SnO2 [Cc]; HSE; theoretical E_g^dir 3.983 eV [measured: SnO2 (P42/mnm): band gap = 3.6 eV (300 K, optical)]
Cs2SiS3 [#12], -2.25% uniaxial strain along [010]; HSE; theoretical E_g^dir 4.063 eV